First-principles data

We ran MACE-MPA-0 (machine-learned potential) on PrAu₂Cd in Fm3̄m, No. 225 ((001) biaxial strain, ε = +2.25%) (remark: not the ground state) and found that its strain energy is 4.754 meV atom⁻¹ and its average of the two in-plane principal stresses (tension taken as positive) is 1.500 GPa.
When Ba₂YTaO₆ in Fm3̄m, No. 225 (+2% [110] uniaxial strain) is calculated with PBE, the lowest optical phonon frequency at Γ (imaginary shown as negative) is -86.16 cm⁻¹, the mean electronic dielectric constant ε∞ is 4.605 and the directionally averaged long-wavelength refractive index is 2.146.
When Mg2Cu4S3Se3 in P3m1 is calculated with BLYP, the mean atomic volume is 22.7 A^3/atom.
When a 2D sheet of Zr₂Se₃S (-3% in-plane biaxial strain) is calculated with MS2, the electron affinity χ is 5.32 eV.
We ran PBEsol on Sr₂H₂ClBr in P4mm, No. 99 (pressure: 16 GPa) and found that its mean atomic volume is 15.7 A^3/atom.
We ran r²SCAN on ScAlN₂ in Cm, No. 8 ((010) biaxial strain, ε = -1.5%) and found that its lattice parameter a is 17.27 Å, its cell parameter along the b axis is 3.362 Å, its unit-cell edge length c is 4.983 Å, its ρ is 3.442 g/cm^3, its mean nearest-neighbor separation is 1.925 Å and its shortest Al nearest-neighbour distance is 1.842 Å.
When TaNb2VO10 in Pm (+2% uniaxial strain along [010]) is calculated with HSEsol, the calculated minimum direct band gap is 3.112 eV.
We ran PBE on InGaSe₂ in R3m, No. 160 and found that its calculated band gap Eg is 0.33 eV.
We ran PBE+D3(BJ) on InGa₃Te₂Se₂ in P3m1, No. 156 ((0001) biaxial strain, ε = -2.4%) and found that its strain energy is 9.789 meV atom⁻¹ and its average of the two in-plane principal stresses (tension taken as positive) is -2.331 GPa.
When PtNi₂ in P2₁/m, No. 11 (ferromagnetic order) is calculated with r²SCAN, the formation enthalpy is -0.08 eV atom⁻¹.
We ran vdW-DF2 on NiCoSi₄ in P4/mmm, No. 123 and found that its D(E) averaged from about 0.2 eV below to about 0.2 eV above EF is 0.185 states/eV per atom.
We ran MACE-MPA-0 (machine-learned potential) on hexagonal FeTe in P63/mmc (+1% uniaxial strain along [0001]) and found that its mean atomic volume is 18.6 A^3/atom. In the lab, unstrained FeTe (P63/mmc) shows a volume of 17.67 Å³/atom (diffraction).
We ran PET-MAD-S 1.6+D3(BJ) (machine-learned potential) on ZnSe in P6₂22, No. 180 and found that its mean atomic volume is 20.2 A^3/atom. In experiments on ZnSe (F-43m), the volume is 22.55 Å³/atom (diffraction).
We ran r²SCAN on Pb₂HfTiO₆ in Fm3̄m, No. 225 (-2.4% [110] uniaxial strain) and found that its orientationally averaged effective hole mass (harmonic average) is 0.467 m0, its strain energy is 5.226 meV atom⁻¹ and its σ (uniaxial, tension positive) is -5.389 GPa.
When Co2Te3 in R-3 is calculated with PBE, the calculated band gap Eg is 0.00 eV.
When Nb3Si4As2 in C222 is calculated with PET-OMat-S (machine-learned potential), the bulk elastic modulus is 158 GPa.
We ran PBEsol on Co₅Pt₃Ni₂ in P4/mmm, No. 123 and found that its ρ is 13.82 g/cm^3, its mean nearest-neighbor separation is 2.528 Å, its lattice parameter a is 2.609 Å, its unit-cell edge length c is 17.60 Å and its average distance from the Co site to its 12 nearest neighbors is 2.571 Å.
We ran LDA on HfB₂ in P6/mmm, No. 191 (same cell size and shape as AlB₂) and found that its D(E) averaged from about 0.2 eV below to about 0.2 eV above EF is 0.083 states/eV per atom.
When WSe₂ in P6₃/mmc, No. 194 (same cell size and shape as WS₂) is calculated with LDA, the orientationally averaged effective hole mass (harmonic average) is 0.842 m0. Measurements on WSe2 (2H (Bernal-stacked) bilayer, P63/mmc) find a hole mass of 0.38 m_e (few layers, 2 layers, scanning SET compressibility).
We ran HSE06@PBE on PbSnS₂ in Cm, No. 8 (remark: doubtful: the gap is so narrow that the bands may be crossed or inverted) and found that its calculated minimum direct band gap is 0.059 eV.
We ran PBE on CoAu2InSb in P3m1 and found that its mean atomic volume is 21.5 A^3/atom.
We ran PBEsol on BAlAsSb in Pmm2 and found that its mean atomic volume is 20.5 A^3/atom.
We ran PBE on Mg₄SnSiO₈ in F4̄3m, No. 216 ((001) biaxial strain, ε = +3%) and found that its static relative permittivity is 11.5.
We ran MACE-MPA-0 (machine-learned potential) on VRuN in I4̄m2, No. 119 and found that its mean atomic volume is 10.8 A^3/atom.